Within HSE06, monoclinic CuAuF$_5$ (space group C2/c) is found to have a calculated widest DOS gap near the Fermi level E$_F$ of 3.890 eV, a calculated highest occupied to lowest unoccupied eigenvalue gap of 3.890 eV and a max. atomic spin moment m$_s$ of 0.834 μB.
Within HSE06, antimony on the sulfur site (site 4 of 4) in rhombohedral MgCd$_5$S$_6$ (space group R3) (16.7% Sb) is found to have a calculated widest DOS gap near the Fermi level E$_F$ of 0.955 eV, a calculated highest occupied to lowest unoccupied eigenvalue gap of 0.000 eV, a net μ$_{spin}$ per cell of 0.999 μB and a max. atomic spin moment m$_s$ of 0.421 μB.
Bismuth on the tellurium site (6-fold site) in rhombohedral Te$_4$O$_9$ (space group R-3) (1 in 8) was studied in rev-vdW-DF2, where its calculated widest DOS gap near the Fermi level E$_F$ equals 1.185 eV and its calculated highest occupied to lowest unoccupied eigenvalue gap equals 0.000 eV.
Sodium on the lead site (next to 6 Te) in monoclinic ordered PbS$_{0.2}$Te$_{0.8}$ (space group C2/m) (1 in 15) was studied in r2SCAN-L, where its calculated widest DOS gap near the Fermi level E$_F$ equals 1.096 eV and its calculated highest occupied to lowest unoccupied eigenvalue gap equals 0.000 eV.
A neutral selenium-on-magnesium antisite (site 1 of 3) in monoclinic Mg$_3$S$_2$Se (space group Cc) (48-atom cell) was studied in r²SCAN, where its calculated widest DOS gap near the Fermi level E$_F$ equals 1.681 eV and its calculated highest occupied to lowest unoccupied eigenvalue gap equals 1.681 eV.
Within HSE06, a neutral nitrogen vacancy defect (next to 3 Al and 1 Sc) in rhombohedral ordered Sc$_{0.5}$Al$_{0.5}$N (space group R3m) (32-atom cell) is found to have a calculated widest DOS gap near the Fermi level E$_F$ of 1.175 eV and a calculated highest occupied to lowest unoccupied eigenvalue gap of 0.000 eV.
Within r2SCAN+rVV10, niobium on the silver site in chalcopyrite AGS (space group I-42d) (1 in 8) is found to have a calculated widest DOS gap near the Fermi level E$_F$ of 1.270 eV and a calculated highest occupied to lowest unoccupied eigenvalue gap of 0.000 eV. When undoped AgGaS2 (I-42d) is measured, the band gap is 2.7 eV (77 K, photoluminescence excitation).
Within TM, arsenic on the germanium site in chalcopyrite magnesium germanium diphosphide (1 in 8) is found to have a calculated widest DOS gap near the Fermi level E$_F$ of 0.982 eV and a calculated highest occupied to lowest unoccupied eigenvalue gap of 0.000 eV. As measured, undoped MgGeP2 (sphalerite, F-43m) has a band gap of 2.0 eV.
Phosphorus on the selenium site in monoclinic BaAg$_2$SnS$_2$Se$_2$ (space group C2) (1 in 8) was studied in HSE06, where its calculated widest DOS gap near the Fermi level E$_F$ equals 1.008 eV and its calculated highest occupied to lowest unoccupied eigenvalue gap equals 0.000 eV.
Antimony on the lead site in trigonal PbHgSSe (space group P3m1) (11.1% Sb) was studied in rMS-RPBEl, where its calculated widest DOS gap near the Fermi level E$_F$ equals 0.777 eV and its calculated highest occupied to lowest unoccupied eigenvalue gap equals 0.000 eV.
Within HSE12s, tetragonal Hf$_3$GeO$_8$ (space group I-42m) is found to have a calculated widest DOS gap near the Fermi level E$_F$ of 6.709 eV and a calculated highest occupied to lowest unoccupied eigenvalue gap of 6.709 eV.
Within TPSSh, monoclinic InGaAlP$_3$ (space group Cc) is found to have a calculated widest DOS gap near the Fermi level E$_F$ of 2.183 eV and a calculated highest occupied to lowest unoccupied eigenvalue gap of 2.183 eV.
Within mBEEF, orthorhombic zinc silicon nitride is found to have a calculated widest DOS gap near the Fermi level E$_F$ of 3.965 eV and a calculated highest occupied to lowest unoccupied eigenvalue gap of 3.965 eV.
orthorhombic ordered Sn$_{0.75}$Ge$_{0.25}$O$_2$ (space group Immm) was studied in HSEsol, where its calculated widest DOS gap near the Fermi level E$_F$ equals 2.715 eV and its calculated highest occupied to lowest unoccupied eigenvalue gap equals 2.715 eV.
Within HSE06+D3(BJ), sulfur on the tellurium site (next to 3 In) in monoclinic ordered In$_{0.75}$Ga$_{0.25}$Te$_{0.25}$Se$_{0.75}$ (space group Cm) (1 in 6) is found to have a calculated widest DOS gap near the Fermi level E$_F$ of 0.905 eV and a calculated highest occupied to lowest unoccupied eigenvalue gap of 0.905 eV.
Within DD-r2SCANH, tetragonal Na$_2$MnSnSe$_4$ (space group I-4) is found to have a calculated widest DOS gap near the Fermi level E$_F$ of 2.799 eV, a calculated highest occupied to lowest unoccupied eigenvalue gap of 2.799 eV and a max. atomic spin moment m$_s$ of 4.510 μB.
Within r2SCAN+D3(BJ)-ATM, arsenic on the selenium site (site 2 of 3) in trigonal Cd$_5$ZnSe$_5$Te (space group P3) (1 in 15) (remark: doubtful: the moment doesn't fit the electron count, so bands are partly filled on this k-mesh) is found to have a calculated widest DOS gap near the Fermi level E$_F$ of 0.763 eV and a calculated highest occupied to lowest unoccupied eigenvalue gap of 0.000 eV.
A neutral yttrium-on-scandium antisite (site 1 of 2) in rhombohedral Y$_3$Sc$_4$N$_7$ (space group R-3m) (42-atom cell) was studied in HSE06, where its calculated widest DOS gap near the Fermi level E$_F$ equals 0.893 eV and its calculated highest occupied to lowest unoccupied eigenvalue gap equals 0.893 eV.
monoclinic Ga$_2$AlAsSe$_3$ (space group Cm) was studied in HSE06, where its calculated widest DOS gap near the Fermi level E$_F$ equals 1.231 eV and its calculated highest occupied to lowest unoccupied eigenvalue gap equals 1.231 eV.
Within HSE06, InGaAl4As6 (space group P3m1) is found to have a calculated widest DOS gap near the Fermi level E$_F$ of 1.388 eV and a calculated highest occupied to lowest unoccupied eigenvalue gap of 1.388 eV.
Within DSH, silver on the zinc site in orthorhombic zinc selenite (space group Pnma) (1 in 8) is found to have a calculated widest DOS gap near the Fermi level E$_F$ of 3.307 eV, a calculated highest occupied to lowest unoccupied eigenvalue gap of 2.716 eV, a net μ$_{spin}$ per cell of 1 μB and a max. atomic spin moment m$_s$ of 0.581 μB.
A neutral sulfur-on-selenium antisite (site 1 of 4) in trigonal ZrSSe (space group P3m1) (36-atom cell) was studied in GW (G₀W₀@r2SCAN), where its calculated widest DOS gap near the Fermi level E$_F$ equals 1.044 eV and its calculated highest occupied to lowest unoccupied eigenvalue gap equals 1.044 eV. Experiment gives ZrSSe (P-3m1) a band gap of 1.46 eV (single crystal, n-type, approximate).
Within HSE06, Co1 K5 O2 Se1 (space group P4/mmm) (remark: doubtful) is found to have a calculated widest DOS gap near the Fermi level E$_F$ of 2.186 eV.
Within GW (G₀W₀@r2SCAN), α-bismuth triselenide is found to have a calculated widest DOS gap near the Fermi level E$_F$ of 0.601 eV and a calculated highest occupied to lowest unoccupied eigenvalue gap of 0.601 eV. Experimentally, it has a band gap of 0.27 eV (tetradymite, 298 K).
Within HSE06, monoclinic magnesium metavanadate (space group C2/m) is found to have a calculated widest DOS gap near the Fermi level E$_F$ of 4.190 eV and a calculated highest occupied to lowest unoccupied eigenvalue gap of 4.190 eV.
Within r2SCANh, gallium on the germanium site in rhombohedral Li$_2$PbGeCl$_6$ (space group R3) (1 in 4) (remark: doubtful) is found to have a calculated widest DOS gap near the Fermi level E$_F$ of 1.877 eV.
cubic Ba$_2$OsInO$_6$ (space group Fm-3m) was studied in HSE06 (remark: not the ground state), where its calculated widest DOS gap near the Fermi level E$_F$ equals 2.259 eV, its calculated highest occupied to lowest unoccupied eigenvalue gap equals 2.259 eV and its max. atomic spin moment m$_s$ equals 1.677 μB.
A neutral scandium-on-aluminum antisite (site 2 of 2) in trigonal ScInAlN$_3$ (space group P3m1) (36-atom cell) was studied in HSE06, where its calculated widest DOS gap near the Fermi level E$_F$ equals 2.132 eV and its calculated highest occupied to lowest unoccupied eigenvalue gap equals 2.132 eV.
Within HSE06, trigonal ScIn$_4$AlN$_6$ (space group P3m1) is found to have a calculated widest DOS gap near the Fermi level E$_F$ of 1.585 eV and a calculated highest occupied to lowest unoccupied eigenvalue gap of 1.585 eV.
Manganese on the cobalt site in rhombohedral AuCoS$_2$ (space group R-3m) (1 in 7) was studied in HSE06, where its calculated widest DOS gap near the Fermi level E$_F$ equals 0.442 eV, its calculated highest occupied to lowest unoccupied eigenvalue gap equals 0.442 eV, its net μ$_{spin}$ per cell equals 4 μB and its max. atomic spin moment m$_s$ equals 3.866 μB.
trigonal ordered Cd$_{0.875}$Zn$_{0.125}$Se$_{0.625}$Te$_{0.375}$ (space group P3m1) was studied in CAM-B3LYP, where its calculated widest DOS gap near the Fermi level E$_F$ equals 3.244 eV and its calculated highest occupied to lowest unoccupied eigenvalue gap equals 3.244 eV.
monoclinic ordered W$_{0.25}$Mo$_{0.75}$S$_{1.5}$Te$_{0.5}$ (space group Pm) was studied in r2SCAN+rVV10, where its calculated widest DOS gap near the Fermi level E$_F$ equals 0.883 eV and its calculated highest occupied to lowest unoccupied eigenvalue gap equals 0.883 eV.